At the r2SCAN level, GaCsP2 (P212121) shows a volume of 27.9 Å³/atom.
At the r2SCAN level, Sr2GeB2O7 (P-421m) shows a volume of 11.6 Å³/atom.
According to r2SCAN+D3, (NO)(BF4) (P212121) has a volume of 11.5 Å³/atom.
At the r2SCAN level, NiAlO2 (C2/m) shows a volume of 9.8 Å³/atom.
At the r2SCAN+rVV10 level, HgSiN (P-3m1) shows a volume of 16.2 Å³/atom.
According to r2SCAN, Ta3CaO6 (Immm) has a volume of 12.0 Å³/atom.
According to r2SCAN, Sc3LiSe4 (I4/mmm) has a volume of 20.2 Å³/atom.
According to r2SCAN+rVV10, Bi2Nb6O (P-4m2) has a volume of 17.9 Å³/atom.
At the HSE06 level, Be2CaSb2 (C2/m) shows a volume of 22.0 Å³/atom.
According to r2SCAN, BeTi3B4C (Amm2) has a volume of 8.6 Å³/atom.
At the r2SCAN level, MoMg3B8 (P6/mmm) shows a volume of 9.3 Å³/atom.
At the r2SCAN level, Al2O3 (Pnnm) shows a volume of 10.2 Å³/atom. In the lab, Al2O3 (R-3c) shows a volume of 8.50 Å³/atom (diffraction).
According to r2SCAN+rVV10, MgRuB4 (Pbam) has a volume of 9.3 Å³/atom.
At the r2SCAN level, Cu3Ge (I4/mmm) shows a volume of 12.4 Å³/atom.
At the r2SCAN level, RuTh3AsO4Te (P4/nmm) (NM calculation) shows a volume of 18.5 Å³/atom.
According to HSEsol, monoclinic BiBaO3 (C2/m) has a volume of 16.0 Å³/atom. Experimentally, BiBaO3 (C2/m) has a volume of 16.51 Å³/atom (diffraction).